Cs2PtC2 in P-3m1, +1.5% uniaxial strain along [0001] by PET-OMat-S (machine-learned potential) → volume 30.5 Å³ per atom [measured: unstrained Cs2PtC2 (P-3m1): volume = 28.71 Å³/atom (diffraction)]